T′-phase neodymium copper oxide was studied in LAK (remark: 4f moments left out), where its m$_{spin}$(Cu) equals 0.55 Bohr magnetons. Experimentally, Nd2CuO4 (I4/mmm) has an ordered moment of 0.46 μB (for Cu, 80 K, neutron powder diffraction).

Within RPBE, BaHo2CuO5 (Pnma) (remark: 4f moments left out) is found to have a m$_{spin}$(Cu) of 0.55 Bohr magnetons.